With GGA-PBEsol, we obtain for ordered InP0.75As0.25 in Cm, #8 a calculated smallest direct gap of 0.375 eV.
With HSE06@PBE, we obtain for α-GeTe a calculated smallest direct gap of 0.743 eV.
Calculations on the (10-10) facet of B6N3AsP2 in P31m, #157 (13.0-Å-thick slab) with GGA-PBE yield a calculated smallest direct gap of 0.300 eV.
When bulk Sc2S3 (Fddd) is measured, the band gap is 2.53 eV (powder, diffuse reflection spectroscopy). Calculations on the (010) facet of Sc2S3 in C2/m, #12 (21.9-Å-thick slab) with vdW-DF-cx yield a calculated smallest direct gap of 1.007 eV.
Calculations on an isolated sheet of HfSn2S6 in C2/m, #12 (number of layers: 1) with r²SCAN yield a calculated smallest direct gap of 1.895 eV.
Calculations on an isolated sheet of ordered MoS0.5Te1.5 in Pmc21, #26 (2-layer-thick film) with rev-vdW-DF2 yield a calculated smallest direct gap of 0.781 eV.
Experiment gives bulk HgTe (zincblende, F-43m) a band gap of 0.0 eV (298 K, zero-gap, direct). With HSE, we obtain for the (10-10) facet of wurtzite HgTe in P63mc, #186 (15.9-Å-thick slab) a calculated smallest direct gap of 0.738 eV.
Experiment gives bulk Ga2O3 (α (corundum), R-3c) a smallest direct gap of 5.3 eV. With PBE0@PBE, we obtain for the (0001) facet of alpha-Ga2O3 (6.7-Å-thick slab) a calculated smallest direct gap of 5.699 eV.
Calculations on the (010) surface of cotunnite-type CaH2 in Pnma (3.5 Å film) with PBE0@PBE yield a calculated smallest direct gap of 5.458 eV.
When bulk GaSe (ε, P-6m2) is measured, the smallest direct gap is 2.03 eV (single crystal, optical absorption). With HSE06@PBE, we obtain for an isolated sheet of 2H epsilon-GaSe (number of layers: 1) a calculated smallest direct gap of 2.943 eV.
With GGA-PBE, we obtain for the (010) surface of In2Sb2SeTe5 in Cm (4.3 Å film) a calculated smallest direct gap of 1.657 eV.
In the lab, bulk TiO2 (rutile, P42/mnm) shows a smallest direct gap of 3.2 eV. With HSE, we obtain for the (100) facet of rutile TiO2 in P42/mnm, #136 (11.6-Å-thick slab) a calculated smallest direct gap of 3.534 eV.
In experiments on bulk CuGaSe2 (chalcopyrite, I-42d), the band gap is 1.68 eV (300 K). With HSEsol, we obtain for the (110) facet of chalcopyrite CuGaSe2 in I-42d, #122 (12.0-Å-thick slab) a calculated smallest direct gap of 1.754 eV.
With PW91, we obtain for the (110) facet of ordered RbCl0.5Br0.5 in P4/mmm, #123 (8.7-Å-thick slab) a calculated smallest direct gap of 3.720 eV.
With DFT-LDA, we obtain for the (110) facet of ordered Sn0.5Ge0.5 in F-43m, #216 (H-capped slab of thickness 4.3 Å) a calculated smallest direct gap of 2.011 eV.
With PBE0@PBE, we obtain for the (001) facet of orthorhombic BaCl2 (18.7-Å-thick slab) a calculated smallest direct gap of 7.122 eV.
With HSE, we obtain for RbNaTiF6 in F-43m, #216 a calculated smallest direct gap of 6.959 eV.
Experimentally, ZnSe0.5Te0.5 (alloy, F-43m) has a band gap of 2.12 eV. With GLLB-SC, we obtain for ordered ZnSe0.5Te0.5 in P3m1, #156 a calculated smallest direct gap of 1.102 eV.
As measured, Ga3AlN4 (alloy, P63mc) has a band gap of 3.95 eV (film, 106 nm, 300 K, spectroscopic ellipsometry). Calculations on the (010) surface of Ga3AlN4 in Cm (8.0 Å film) with HSE06@PBE yield a calculated smallest direct gap of 3.052 eV.
As measured, bulk InGaS3 (P61) has a band gap of 2.73 eV (imaging spectroscopic ellipsometry). Calculations on the (11-20) facet of InGaS3 in R3c, #161 (9.5-Å-thick slab) with HSE06@PBE yield a calculated smallest direct gap of 2.008 eV.
With GGA-PBE, we obtain for the (100) facet of InGa2P2As in Imm2, #44 (8.1-Å-thick slab) a calculated smallest direct gap of 1.346 eV.
With HSE, we obtain for the (001) facet of γ-SnF2 (8.2-Å-thick slab) a calculated smallest direct gap of 5.259 eV.
With GGA-PBE, we obtain for a sheet of HfSSe in P3m1 (1 layer) a calculated smallest direct gap of 1.687 eV.
Measurements on bulk MgSiAs2 (I-42d) find a band gap of 1.83 eV. Calculations on the (11-20) surface of MgSiAs2 in P3m1 (10.1 Å film) with PBEsol+D3(BJ) yield a calculated smallest direct gap of 0.417 eV.